1. AlGaO3 (Cmc21): SevenNet-l3i5+D3(BJ) (machine-learned potential) volume 10.1 Å³/atom
2. cubic AgBC4N4 (P-43m, #215), uniaxially strained by +0.75% along [111]: DFT (LDA) volume 17.7 Å³/atom
3. tetragonal LaRh2Ge2 (I4/mmm, #139): WC volume 18.4 Å³/atom
4. monoclinic BaPd2Sn (C2/m, #12): BLYP volume 28.0 Å³/atom
5. orthorhombic Ga3AlP3N (Amm2, #38): PET-OMAD-S (machine-learned potential) volume 17.5 Å³/atom
6. Si6C3Sn2Ge (Fmm2): PET-MAD-S 1.6 (machine-learned potential) volume 17.7 Å³/atom
7. tetragonal MgZn2O3 (I-4m2, #119), biaxially strained by -0.75% in the (110) plane: PBEsol+D3 volume 11.7 Å³/atom
8. WAl (P4/nmm): DFT (r2SCAN) volume 15.3 Å³/atom
9. orthorhombic In2SMoO8 (Cmmm, #65): r2SCAN+D3(BJ) volume 10.9 Å³/atom
10. tetragonal YNiLiSi2 (I-4m2, #119): hybrid DFT (HSE06) volume 15.4 Å³/atom
11. cubic ordered SrTe0.25S0.75 (Pm-3m, #221): PET-OMat-S+D3(BJ) (machine-learned potential) volume 29.5 Å³/atom
12. tetragonal Cd4SnSe5 (I4/mmm, #139), uniaxially strained by +1% along [110]: PET-MAD-S 1.6 (machine-learned potential) volume 23.8 Å³/atom
13. orthorhombic MoAl2Cu (Pmmm, #47): r2SCAN+SOC volume 14.1 Å³/atom
14. rhombohedral Sr2AsCl (R-3m, #166), biaxially strained by +3% in the (0001) plane: r2SCAN+rVV10 volume 31.4 Å³/atom
15. Ba2LaNbO6 (I4/m), +0.8% uniaxial strain along [100]: r2SCAN+rVV10 volume 16.1 Å³/atom; vs experimental value: unstrained Ba2LaNbO6 (C2/m): volume 15.61 Å³/atom (300 K, diffraction)
16. tetragonal LiAlS2 (I-42d, #122): rev-vdW-DF2 volume 19.8 Å³/atom
17. La6AlInC2 (Fm-3m): SevenNet-0 (machine-learned potential) volume 28.6 Å³/atom
18. tetragonal SrVNiAs2 (I-4m2, #119): DFT (PBEsol) volume 18.9 Å³/atom
19. monoclinic AgBrCl (P2_1/m, #11): HSE06+D3(BJ) volume 25.0 Å³/atom
20. orthorhombic Ba2CdBi2 (Cmc2_1, #36): DFT (PBEsol) volume 38.4 Å³/atom
21. cubic YScAl4 (F-43m, #216): DFT (r2SCAN) volume 19.1 Å³/atom
22. orthorhombic Sc2AlN3 (Immm, #71): DFT (r2SCAN) volume 10.5 Å³/atom
23. orthorhombic PdNiAuIn (Pmmm, #47), biaxially strained by -1% in the (001) plane: rev-vdW-DF2 volume 15.6 Å³/atom
24. tetragonal ordered Ga0.25Al0.75Sb (I-42m, #121): PET-OMAD-S (machine-learned potential) volume 29.0 Å³/atom